First-principles data

## CuAuAgIn (space group I-4m2)
HSE06 results
volume: 17.2 Å³/atom

## Co9Al2Ga (space group Immm)
PBEsol results
net moment: 1.00 μB/atom

## Zn2MnI6 (space group P-31m)
rVV10 results
shear modulus (Hill average): 9.43 GPa
Young's modulus (Hill average): 24.83 GPa
elastic constant C11: 49.05 GPa
elastic constant C12: 23.01 GPa
elastic constant C13: 10.38 GPa
elastic constant C33: 28.91 GPa

## KAgZn3O4 (space group Cm)
HLE17 results
calculated band gap: 1.33 eV

## YAuO2 (space group P6_3/mmc)
r²SCAN results
energy of formation: -2.45 eV/atom

## PdPtAgAl (space group I4/mmm)
SevenNet-0 (machine-learned potential) results
shear modulus (Hill average): 31.68 GPa
Young's modulus (Hill average): 89.19 GPa
elastic constant C11: 195.8 GPa
elastic constant C12: 120.7 GPa
elastic constant C13: 162.5 GPa
elastic constant C33: 198.4 GPa

## Ga2Se2Te (space group I4_1md), ε_[001] = -2%, uniaxial
PET-OMAD-S (machine-learned potential) results
energy relative to the unstrained cell: 1.022 meV/atom
uniaxial stress, positive in tension: -0.590 GPa

## Ga4Al3P3Sb4 (space group R3m), +4.5% shear strain between [0001] and [1-100]
HSE06 results
calculated band gap: 0.19 eV

## ScAgCuSi (space group F-43m)
PBEsol results
lowest optical phonon at the zone centre (negative if imaginary): 111.7 cm⁻¹

## AgAlSiSe4 (space group I-4)
r²SCAN results
hole mass (harmonic mean over directions): 0.922 m_e

## LiRhS2 (space group R-3m)
PBEsol results
hole mass (harmonic mean over directions): 1.477 m_e
shear modulus (Hill average): 32.41 GPa
Young's modulus (Hill average): 84.71 GPa
elastic constant C11: 163.9 GPa
elastic constant C12: 66.50 GPa

## KYIn2I5Cl (space group P1)
PET-OMAD-S (machine-learned potential) results
bulk modulus: 11 GPa

## Rb4AuI3 (space group Cmmm)
PBEsol results
volume: 46.7 Å³/atom

## CoPt3O6 (space group Cmmm)
PBEsol+DMFT results
remark: not the ground state
largest lasting moment of a d shell in the paramagnet: 2.912 μB
largest instantaneous moment of a d shell: 2.930 μB

## Cs6B2S5O (space group Pm)
HSE06 results
calculated band gap: 2.52 eV

## IrPb (space group Cmcm)
r²SCAN results
density: 15.78 g/cm³
mean distance to the nearest neighbour: 2.778 Å
lattice constant a: 4.144 Å
lattice constant b: 7.167 Å
lattice constant c: 5.660 Å
mean distance from the Pb site to its 6 nearest neighbours: 2.778 Å

## Ag3AuSe2 (space group R32), ε_[11-20] = -1%, uniaxial
r²SCAN results
remark: without LO-TO splitting
top optical phonon: 202 cm-1

## YRhC2 (space group C2)
r²SCAN results
density of states within about 0.4 eV of the Fermi level: 0.203 states/eV per atom

## AlTiZnGa (space group Pmmm)
r2SCAN+D3(BJ)-ATM results
volume: 14.7 Å³/atom

## Al4P2AsSb (space group Pmm2)
PET-MAD-S 1.6+D3(BJ) (machine-learned potential) results
bulk modulus: 69 GPa

## Li2CsCl3 (space group Immm)
HSE06 results
density: 2.838 g/cm³
mean distance to the nearest neighbour: 2.592 Å
lattice constant a: 4.519 Å
lattice constant b: 5.264 Å
lattice constant c: 12.45 Å
mean distance from the Cs site to its 8 nearest neighbours: 3.557 Å

## RbAs (space group Cmcm), in the unit cell of CsAs
LDA results
density of states within about 0.2 eV of the Fermi level: 0.370 states/eV per atom

## TaNbMo2 (space group F-43m)
HSEsol+SOC results
calculated band gap: 0.00 eV

## IrO2 (space group P42/mnm), +2% uniaxial strain along [110], other dimensions held
PBEsol results
phonon-limited resistivity at 300 K: 8.8 μΩ cm
measured: unstrained IrO2 (rutile, P42/mnm): resistivity = 49 μΩ cm (300 K)

## B3N2P (space group I-4m2)
PET-MAD-S 1.6 (machine-learned potential) results
energy of formation: -0.60 eV/atom

## aluminum niobate (space group P2/c), ε_biax = +2% in the (100) plane
PBEsol results
static permittivity: 26.1
measured: unstrained AlNbO4 (C2/m): static permittivity = 12 (ceramic, microwave frequency)

## Ba2ScBiO6 (space group Fm-3m)
rMS-RPBEl results
volume: 15.3 Å³/atom

## Ta2VFe2Co (space group C2/m)
r²SCAN results
remark: doubtful
density of states within about 0.4 eV of the Fermi level: 0.997 states/eV per atom
spin polarisation near the Fermi level: -9.05 %
highest zone-centre vibration of the computed cell: 380.8 cm⁻¹
largest spin moment on one atom: 2.328 μB
energy of mixing from Ta2VFe3 and Ta2VCo3 in the R-3m structure: 19.84 meV/atom

## Al5N2As3 (space group Imm2)
PBEsol results
volume: 16.8 Å³/atom

## LaRh2Si2C (space group I4/mmm)
HSE06 results
calculated band gap: 0.00 eV

## B8 aluminum arsenide
SCAN results
volume: 18.0 Å³/atom
measured: AlAs (F-43m): volume = 22.67 Å³/atom (diffraction)

## CdZn5S4Te2 (space group P3m1)
r²SCAN results
lattice constant a: 4.040 Å
lattice constant c: 19.90 Å
density: 4.858 g/cm³
mean distance to the nearest neighbour: 2.422 Å